According to GGA-PBE, tetragonal niobium phosphide (NbP) [I41md, no. 109] (at 4 GPa) (remark: without LO-TO splitting) has a highest zone-center phonon of 392 cm⁻¹. When NbP (non-centrosymmetric body-centred tetragonal (NbAs type), I41md) at ambient pressure is measured, the highest zone-centre phonon is 389.2 cm⁻¹ (single crystal, 300 K, polarized micro-Raman).